PET-OMAD-S+D3(BJ) (machine-learned potential) gives barium strontium chloride (Ba$_2$SrCl$_6$) (P$\bar{6}$2m) a volume of 25.8 Å³ per atom. Measurements on H2CdO2 (Cm) find a volume of 9.85 Å³/atom (diffraction). BEEF-vdW gives H2CdO2 (Cm) a volume of 10.8 Å³ per atom. EAM (force field) predicts that AuCu$_2$ intermetallic (Immm) has a volume of 13.7 Å³ per atom. r²SCAN+rVV10 predicts that PtTe5 (Cmmm) has a volume of 29.8 Å³ per atom. PET-MAD-S 1.6 (machine-learned potential) predicts that cadmium mercury telluride (CdHgTe$_2$) (R3m) has a volume of 35.4 Å³ per atom. MACE-MPA-0 (machine-learned potential) gives ScSbO$_4$ (Cmmm) a volume of 12.3 Å³ per atom. r²SCAN+SOC predicts that MgAgInSn (P3m1) has a volume of 24.4 Å³ per atom. GGA-PBEsol predicts that Mg$_6$Zr$_2$NbPb$_3$ intermetallic (C2/m) has a volume of 21.0 Å³ per atom. WC predicts that Ba$_3$SiO (Imma) has a volume of 29.7 Å³ per atom. HSE06+D3 predicts that ZrSe$_2$I$_2$ (C2/m) has a volume of 33.5 Å³ per atom. GAM predicts that zirconium lead germanide (Zr$_4$PbGe) (Imma) has a volume of 22.2 Å³ per atom. GGA-PBEsol predicts that Mg$_3$HgS$_2$Se$_2$ (R3m) has a volume of 25.0 Å³ per atom. r²SCAN predicts that Ni$_2$CuIn$_3$ intermetallic (P$\bar{3}$m1) has a volume of 15.5 Å³ per atom. GGA-PBEsol predicts that vanadium chromium boride (VCr$_3$B$_8$) (P6/mmm) has a volume of 7.5 Å³ per atom. optB86b-vdW predicts that In$_2$GaAsBi$_2$ (I$\bar{4}$m2) has a volume of 33.4 Å³ per atom. PET-OMat-S (machine-learned potential) predicts that Ba$_2$TiS$_2$Te$_2$ (I4/mmm) has a volume of 30.0 Å³ per atom. PET-MAD-S 1.6+D3(BJ) (machine-learned potential) predicts that Mg5ZnO6 (Amm2) has a volume of 10.9 Å³ per atom. LDA gives InSbS$_3$ (C2/m) (+0.5% biaxial strain in the (100) plane) a volume of 23.4 Å³ per atom. PET-OMat-S (machine-learned potential) gives yttrium hafnium nitride (Y$_2$HfN$_3$) (P$\bar{3}$m1) a volume of 13.5 Å³ per atom. MACE-MPA-0 (machine-learned potential) predicts that Pt$_3$ZnGa$_2$ intermetallic (P4/mmm) has a volume of 15.0 Å³ per atom. PET-MAD-S 1.6 (machine-learned potential) predicts that Zr$_2$Ag$_3$ intermetallic (P4/nmm) (+2% biaxial strain in the (100) plane) has a volume of 19.4 Å³ per atom. Experiment gives Si (Fd-3m) a volume of 20.02 Å³/atom (298 K, diffraction). r²SCAN gives bct silicon (I4/mmm) a volume of 21.2 Å³ per atom. TPSS gives tin arsenide (Sn$_3$As$_4$) (P$\bar{4}$3m) a volume of 28.2 Å³ per atom. SCAN+rVV10 gives Ca$_4$S$_3$Se (P4/mmm) a volume of 23.7 Å³ per atom.